Calculated properties

r2SCAN predicts that Ba3CS (P-1) has a volume of 39.6 Å3/atom.
r2SCAN predicts that LiFeAs (P4/nmm) has a volume of 15.7 Å3/atom. In the lab, it shows a volume of 14.94 Å³/atom (100 K, diffraction).
r²SCAN+rVV10 gives Pd2In (Pnma) a volume of 16.3 Å3/atom.
r2SCAN predicts that rhombohedral Sc3ZrN (R3m, No. 160) has a volume of 19.0 Å3/atom.
r²SCAN+U gives AgCuRhTiO4 (P21/c) a volume of 12.0 Å3/atom.
r²SCAN+rVV10 predicts that monoclinic FeCoRhSbAs4 (P21/c, No. 14) has a volume of 16.5 Å3/atom.
r²SCAN+rVV10 predicts that PtSnO4(CO2) (P21) has a volume of 12.3 Å3/atom.
r2SCAN gives tetragonal CoRu3Ga4 (P4/mmm, No. 123) a volume of 13.1 Å3/atom.